Formula & Space group & Case & expt. & Method & Remark & Result \\
\hline
BaEu3O4 & Pm-3m & - & - & GGA-PBE & - & bulk modulus B0 86 GPa \\
D022-TiGa3 & - & - & - & GGA-PBE & - & bulk resistivity × MFP, basal plane 14.17 10⁻¹⁶ Ω m²; ρλ along the c-axis 15.65 10⁻¹⁶ Ω m² \\
CuAu-ordered GaP0.5As0.5 & - & -1% biaxial strain in the (001) plane & GaP0.5As0.5 (alloy, F-43m): smallest direct gap = 2.04 eV (polycrystal, 1e+17 carriers per cm³, 300 K, electroreflectance) & GW (G0W0 from LDA) & - & calculated lowest direct band-gap energy E_dir 1.666 eV \\
TiSi5N8 & I-4, #82 & at 3 GPa & - & HSE & - & calculated E_gap 4.30 eV \\
NaLiBa2As2 & P-62m, #189 & - & - & GGA-PBE & - & CBM effective mass 0.19 m0 \\
magnesium fluoride & Imma, #74 & started as Imma & MgF2 (P42/mnm): volume = 10.87 Å³/atom (diffraction) & GGA-PBE & - & atomic volume 18.6 Å³ per atom \\
Hf2Si2PI & P4mm, #99 & +1% uniaxial strain along [001] & - & SevenNet-0 (machine-learned potential) & doubtful: it relaxed to a cell whose proportions differ from the given one's by over 8% & E_strained − E_unstrained 0.141 meV atom⁻¹; uniaxial stress σ (positive in tension) 0.212 GPa \\
MnFeP2 & Pmc2_1, #26 & - & - & AM05 & doubtful: it includes the strain energy of another functional's geometry & relative energy E_rel (reference: Pmn21 ordering) 2.087 meV atom⁻¹ \\
TiZr2NbN4 & Cmmm, #65 & - & - & PET-MAD-S 1.6 (machine-learned potential) & - & formation energy from the elements -1.72 eV/atom \\
Cu2InAlO4 & P-3m1, #164 & - & - & GGA-PBEsol & - & calculated E_gap 0.71 eV \\
InBP2 & R3m, #160 & - & - & GGA-PBEsol & - & total DOS at the Fermi energy 0.089 states/eV per atom \\
nickel chromate & Cmcm, #63 & +1% uniaxial strain along [100] & - & GGA-PBEsol & - & calculated E_gap 0.00 eV \\